Simulation summary

According to SCAN, cubic Ir2TaMg (No. 225) has a calculated bandgap of 0.00 eV.
According to DFT-HSE06, orthorhombic TaYO4 (No. 36) (+3% [001] uniaxial strain) has a calculated bandgap of 5.06 eV. In experiments on unstrained TaYO4 (phase not stated), the optical gap is 5.0 eV (luminescence excitation spectrum).
According to HSE03, orthorhombic Ca3SiO (No. 74) ((010)-plane biaxial strain: -3%) has a calculated bandgap of 0.15 eV. As measured, unstrained Ca3SiO (Imma) has a band gap of 0.87 eV (powder, diffuse reflectance).
At the HISS level, cubic AlTaK2O6 (No. 225) ([001] axis strained by -4.5%, remaining dimensions unchanged) shows a calculated bandgap of 0.00 eV.
According to vdW-DF, cubic Sb (No. 229) has a calculated bandgap of 0.00 eV. Experimentally, Sb (amorphous) has a band gap of 0.1 eV.
According to PBEsol+D3(BJ), triclinic C12H10Cl2HgN2O4 (No. 2) (under 0.5 GPa) has a calculated bandgap of 2.02 eV.
According to B1WC, C8H12P4 (P-1) (at 3 GPa) has a calculated bandgap of 2.77 eV.
At the DFT-PBEsol level, monoclinic InScN2 (No. 8) shows a calculated bandgap of 0.88 eV.
At the vdW-DF3-opt1 level, Hf2Pt2Se5Te3 (Pm) shows a calculated bandgap of 0.00 eV.
According to DFT-r2SCAN, Hf5Fe (C2/m) has a calculated bandgap of 0.00 eV.
At the DFT-PBEsol level, tetragonal Fe4PdPt3 (No. 99) shows a calculated bandgap of 0.00 eV.
According to evGW@r2SCAN, cubic VRbBr6 (No. 216) (cell parameters taken from CsVBr6) has a calculated bandgap of 3.65 eV.
According to DFT-HSE06, orthorhombic VNbSc2O8 (No. 38) has a calculated bandgap of 4.80 eV.
At the DFT-HSE06 level, trigonal Cu2Ni7 (No. 162) (under 4 GPa) shows a calculated bandgap of 0.00 eV.
At the DFT-HSE06 level, tetragonal SnPb4STe4 (No. 139) (-0.8% [001] uniaxial strain) shows a calculated bandgap of 0.65 eV.
At the DFT-PBEsol level, orthorhombic ScLaO2Se (No. 63) (+2.4% [100] uniaxial strain) shows a calculated bandgap of 2.07 eV.
According to TPSS, C20H16 (P-1) (at 1.5 GPa) has a calculated bandgap of 2.90 eV.
At the DFT-PBEsol level, orthorhombic Cu2W2NbTa3 (No. 25) shows a calculated bandgap of 0.00 eV.
According to TASK, Cs2LiIrO6 (Fm-3m) has a calculated bandgap of 0.78 eV.
According to DFT-PBEsol, rhombohedral Cu5Ge (No. 155) has a calculated bandgap of 0.00 eV.
At the DFT (LDA) level, tetragonal SnK2Br6 (No. 87) (cell parameters taken from K2GeBr6) shows a calculated bandgap of 1.52 eV.
According to DFT-PBEsol, Sc3As4 (I-43d) (on the lattice of U3As4) has a calculated bandgap of 0.00 eV.
At the PBEsol+DMFT level, tetragonal InAg4Mn3 (No. 139) (cell parameters taken from Mn3Pd4In) shows a calculated bandgap of 0.00 eV.
At the r2SCAN+D3(BJ) level, tetragonal TiAg2MgSe4 (No. 82) shows a calculated bandgap of 1.35 eV.
At the N12-SX level, orthorhombic AlMg2Si2 (No. 71) (-1.6% [010] uniaxial strain) shows a calculated bandgap of 0.00 eV.
According to DFT-r2SCAN, hexagonal SnGaFeZr6 (No. 174) (-3% biaxial strain in (0001), no Poisson relaxation) has a calculated bandgap of 0.00 eV.
At the DFT (LDA) level, tetragonal PtIr8 (No. 139) shows a calculated bandgap of 0.00 eV.
According to BLYP, tetragonal Cr2La2CSi2 (No. 139) (under 6 GPa) has a calculated bandgap of 0.00 eV.
According to revPBE0, hexagonal GeSSe (No. 186) has a calculated bandgap of 1.34 eV.
At the DD-r2SCANH level, rhombohedral ScY3O6 (No. 148) ((10-10)-plane biaxial strain: +0.75%) shows a calculated bandgap of 7.10 eV.
According to revM06, orthorhombic Zn2SnCaO4 (No. 25) has a calculated bandgap of 3.73 eV.
According to DFT-HSE06, trigonal Mo5WN3 (No. 156) has a calculated bandgap of 0.00 eV.